Simulation summary

According to DFT-PBEsol, Rh6CuNiAl4 in I4/mmm (-2.25% biaxial strain in the (100) plane, other dimensions held) has a net magnetic moment of 0.1 μB/atom. According to HSEsol, tetragonal Ti-Cu-Pd compound Ti₂CuPd₅ in I4/mmm, No. 139 (-1.2% (001) biaxial strain) has a net magnetic moment of 0.2 μB/atom. At the DFT-r2SCAN level, cubic Fe₃Si (iron silicide) in Fm-3m, No. 225 (-1.6% [001] uniaxial strain) shows a net magnetic moment of 1.7 μB/atom. As measured, unstrained Fe3Si (Fm-3m) has a saturation moment per atom of 1.2 μB (saturation magnetization). According to DFT-r2SCAN, L10 MnPd (-0.75% [110] uniaxial strain) has a net magnetic moment of 0.0 μB/atom. At the r2SCAN+rVV10 level, Mn2AlB2 MAB phase in Cmmm (+2% uniaxial strain along [100], other dimensions held) shows a net magnetic moment of 0.2 μB/atom. At the PBEsol+SOC level, tetragonal Fe-Pd compound Fe₄Pd₅ in I4/mmm, No. 139 shows a net magnetic moment of 1.4 μB/atom. At the PBE0 level, monoclinic NaTlFe₂Se₄ (sodium thallium iron selenide) in C2, No. 5 (constrained to the NaTlFe₂S₄ lattice) shows a net magnetic moment of 0.0 μB/atom. According to mBEEF, rhombohedral La₂CoNiO₆ (lanthanum cobalt nickel oxide) in R-3, No. 148 (sheared by +3.6% between the [11-20] and [1-100] axes) has a net magnetic moment of 0.3 μB/atom. At the DFT-HSE06 level, cubic Mn-Co-Sn compound Mn₂CoSn in F-43m, No. 216 ((111) in-plane biaxial strain of +2%, no out-of-plane cell relaxation) (remark: doubtful: the run may have ended in a false, metastable or unconverged electronic or spin state) shows a net magnetic moment of 2.4 μB/atom. Experiment gives unstrained Mn2CoSn (F-43m) a saturation moment per atom of 0.745 μB (polycrystal, 5 K, SQUID). According to DFT (LDA), rhombohedral Pt-Fe compound PtFe₃ in R-3m, No. 166 has a net magnetic moment of 2.1 μB/atom. In the lab, PtFe3 (Cu3Au type, Pm-3m) shows a saturation moment per atom of 2.24 μB (0 K, ordered state). At the DFT (LDA) level, monoclinic CaFeO₂ (calcium iron oxide) in C2/m, No. 12 shows a net magnetic moment of 0.7 μB/atom. According to DFT (LDA), FeNi5Ga2 in I4/mmm has a net magnetic moment of 0.5 μB/atom. At the DFT (LDA) level, VBr2 in P-3m1 shows a net magnetic moment of 1.0 μB/atom. According to DFT-r2SCAN, cubic Zr-Ru-Fe-Pb compound ZrRuFePb in F-43m, No. 216 (constrained to the ZrRuFeSn lattice) has a net magnetic moment of 0.0 μB/atom. According to SCAN+rVV10, Gd2BiO2 in I4/mmm (-1% biaxial strain in the (001) plane) has a net magnetic moment of 2.8 μB/atom. According to DFT-HSE06, trigonal Co-Pd compound Co₅Pd in P-3m1, No. 164 (remark: doubtful: the run may have ended in a false, metastable or unconverged electronic or spin state) has a net magnetic moment of 1.7 μB/atom. According to HISS, monoclinic Cr-Rh compound CrRh₂ in C2/m, No. 12 has a net magnetic moment of 0.6 μB/atom. According to mBEEF, tetragonal Mo-V-Fe-Al compound MoVFeAl in P4mm, No. 99 (remark: doubtful) has a net magnetic moment of 0.7 μB/atom. According to B3PW91, trigonal LaMnO₆Sb in P312, No. 149 (-3% (10-10) biaxial strain) has a net magnetic moment of 0.3 μB/atom. According to LDA+U, orthorhombic ZnNi₂V₂O₈ (zinc nickel vanadium oxide) in Cmce, No. 64 has a net magnetic moment of 0.3 μB/atom. According to r2SCAN+rVV10, tetragonal Au-Ni-Zn compound AuNi₂Zn in I-4m2, No. 119 (constrained to the AuCu₂Zn lattice) has a net magnetic moment of 0.2 μB/atom. At the DFT-PBEsol level, tetragonal Ag-Ni compound Ag₂Ni₅ in I4/mmm, No. 139 shows a net magnetic moment of 0.4 μB/atom. At the DFT-PBEsol level, orthorhombic Mn-Mo compound Mn₃Mo in Immm, No. 71 shows a net magnetic moment of 0.8 μB/atom. At the LDA (VWN) level, tetragonal Mn-Al-Pb compound MnAlPb in I4mm, No. 107 shows a net magnetic moment of 1.0 μB/atom. According to DFT-r2SCAN, trigonal CaRuNiO₆ (calcium ruthenium nickel oxide) in P312, No. 149 (constrained to the BaRuNiO₆ lattice) has a net magnetic moment of 0.2 μB/atom. At the optB88-vdW level, tetragonal CrFe₂ZnN (chromium iron zinc nitride) in P4/mmm, No. 123 shows a net magnetic moment of 0.9 μB/atom. At the AM05+SOC level, rhombohedral BaIrF₆ (barium iridium fluoride) in R-3m, No. 166 ((11-20) in-plane biaxial strain of +1.5%, no out-of-plane cell relaxation) (remark: doubtful: the run may have ended in a false, metastable or unconverged electronic or spin state) shows a net magnetic moment of 0.0 μB/atom. At the DFT-r2SCAN level, rhombohedral ordered MnS₀.₂₅Te₀.₇₅ in R3m, No. 160 (constrained to the Zn₄STe₃ lattice) shows a net magnetic moment of 2.5 μB/atom. At the DFT-HSE06 level, Cs2MoOBr5 in I4mm (+3% biaxial strain in the (001) plane, other dimensions held) shows a net magnetic moment of 0.1 μB/atom. According to rVV10, Cd2MnI5Cl in Cm (-1.5% uniaxial strain along [100]) has a net magnetic moment of 0.6 μB/atom. At the DFT-HSE06 level, ThCr2Si2-type Co₂LaP₂ shows a net magnetic moment of 0.4 μB/atom. Experiment gives it a saturation moment per atom of 0.16 μB. According to PBEsol+U, tetragonal AgCu₂GaO₄ (silver copper gallium oxide) in I-42m, No. 121 has a net magnetic moment of 0.2 μB/atom.